At the DFT (PBE) level, ordered Mg0.25Cd0.5Zn0.25Te (space group Cm, No. 8) (-1% strain applied along the [001] axis) shows a volume of 33.9 Å³/atom.
According to HSE06@PBE, YAl3O6 (space group R3, No. 146) has a computed band gap of 7.11 eV.
At the DFT (r2SCAN) level, ordered CdSe0.25S0.25Te0.5 (space group Pm, No. 6) ((001) plane strained biaxially by +2.4%) shows a longest distance from S to its first shell of neighbours of 2.663 Å and a strain normal to the (001) plane of -2.464 %.
According to rev-vdW-DF2, boron nitride (BN) (space group P-6m2, No. 187) ((0001) plane strained biaxially by -1.6%) has a strain normal to the (0001) plane of -0.105 %.
According to MACE-MPA-0+D3(BJ) (machine-learned potential), Ga5AlAs6 (space group Cm, No. 8) has a shear modulus (Hill average) of 36.70 GPa and a Young's modulus (Hill average) of 94.92 GPa.
At the SevenNet-0 (machine-learned potential) level, Zr4CP4 (space group I4/mmm, No. 139) (biaxially strained by +1.5% in the (001) plane, cell otherwise fixed) shows an energy relative to the unstrained cell of 8.258 meV/atom and a mean in-plane stress, positive in tension of 3.497 GPa.
At the rev-vdW-DF2 level, In2NP (space group P3m1, No. 156) shows an energy of formation of 0.07 eV/atom.
According to PW91, MgGeO3 (space group R32) (+2.4% biaxial strain in the (0001) plane) has a computed smallest direct gap of 2.873 eV. As measured, unstrained MgGeO3 (Pbca) has an optical gap of 5.68 eV (polycrystal, 295 K, diffuse reflectance).
According to DFT (PBEsol), TiPtNi2Si4 (space group Pm, No. 6) ((001) plane strained biaxially by -0.8%) has a density of states within about 0.2 eV of the Fermi level of 0.337 states/eV per atom.
At the PBE+D3(BJ) level, ordered MoS0.5SeTe0.5 (space group Cm, No. 8) (-1.2% strain applied along the [001] axis) shows a hole mass (harmonic mean over directions) of 1.136 m_e, an energy relative to the unstrained cell of 1.683 meV/atom and a uniaxial stress, positive in tension of -2.141 GPa.
According to HSE06@PBE, ordered Ge0.5Sn0.5O2 (space group P-4m2, No. 115) (in the HfSnO4 lattice) has a computed smallest direct gap of 1.136 eV.
According to PW91, SbBN2 (space group R3m, No. 160) has a density of states within about 0.2 eV of the Fermi level of 0.236 states/eV per atom and a mean Fermi velocity of 4.834 10⁵ m/s.
At the DFT (LDA) level, VTaC2 (space group P2/m, No. 10) shows a volume of 9.8 Å³/atom.
According to r²SCAN+rVV10, Ti2AgIn (space group P4mm, No. 99) has a density of states within about 0.2 eV of the Fermi level of 0.918 states/eV per atom and a mean Fermi velocity of 2.753 10⁵ m/s.
At the revTPSS level, Ti3MoN2 (space group Imm2, No. 44) (remark: doubtful: the average over energy may be far from the value at the Fermi level itself, and can even change the other way) shows a density of states within about 0.2 eV of the Fermi level of 0.710 states/eV per atom.
According to DFT (r2SCAN), vacancy-ordered double perovskite rubidium hexachlorozirconate has a Poisson's ratio (Hill average) of 0.271, a longitudinal speed of sound in a polycrystal of 2.900 km/s, a transverse speed of sound in a polycrystal of 1.625 km/s and an elastic Debye temperature of 174.5 K.
According to DFT (r2SCAN), B4P3N (space group P-43m, No. 215) has a hole mass (harmonic mean over directions) of 0.268 m_e, a shear modulus (Hill average) of 195.3 GPa, a Young's modulus (Hill average) of 439.6 GPa, an elastic constant C11 of 414.3 GPa and an elastic constant C12 of 86.20 GPa.
According to DFT (PBE), CaTi2SnS6 (space group P4/mmm) has a volume of 21.3 Å³/atom.
According to DFT (PBEsol), fluorite-type nickel disilicide (ε = +3% along [001], all other strain components zero) has a computed band gap of 0.00 eV.
According to DFT (PBEsol), CuAu-I-type GaSb0.5As0.5 (biaxially strained by +1.6% in the (100) plane, cell otherwise fixed) (remark: without LO-TO splitting) has a top optical phonon of 234 cm-1.
At the DFT (PBEsol) level, lanthanum indate (LaInO3) (space group R-3c, No. 167) shows a volume of 13.9 Å³/atom. Measurements on LaInO3 (Pnma) find a volume of 13.97 Å³/atom (295 K, diffraction).
At the DFT (LDA) level, Ba2BiTaO6 (space group Fm-3m) (on the lattice of Pb2BiTaO6) shows a mean distance to the nearest neighbour of 2.185 Å and a mean distance from the Ba site to its 12 nearest neighbours of 2.979 Å.
According to DFT (LDA), Cu2HgSiTe4 (space group Aem2, No. 39) has a volume of 27.1 Å³/atom.
At the CHGNet 0.3.0 (machine-learned potential) level, zinc aluminate spinel shows a longitudinal speed of sound in a polycrystal of 7.855 km/s, a transverse speed of sound in a polycrystal of 3.925 km/s and an elastic Debye temperature of 613.4 K.
At the hybrid DFT (HSE06) level, a nanosheet of hafnium disulfide (HfS2) shows an electron affinity of 4.88 eV.
At the PBE+D3(BJ) level, SbVSe4 (space group P3m1, No. 156) shows an energy of formation of -0.33 eV/atom.
At the DFT (r2SCAN) level, B20 RuGe (space group P213) shows a volume of 14.3 Å³/atom.
At the HSE06@PBE level, a nanosheet of Bi5SbSe9 shows an electron affinity of 4.78 eV.
At the DFT (PBE) level, Pb2BiTaO6 (space group Amm2, No. 38) shows a computed band gap of 1.50 eV.
According to DFT (PBE), Be3ZnO4 (space group Amm2, No. 38) has a volume of 8.6 Å³/atom.
According to PET-OMat-S (machine-learned potential), ordered Ba0.5Ca0.5TiO3 (space group P4/mmm, No. 123) ((110) plane strained biaxially by -2.4%) has an energy relative to the unstrained cell of 16.30 meV/atom and a mean in-plane stress, positive in tension of -9.120 GPa.
According to PET-OMat-S (machine-learned potential), PdFe (space group R-3m, No. 166) has a lowest optical phonon at the zone centre (negative if imaginary) of 109.4 cm⁻¹.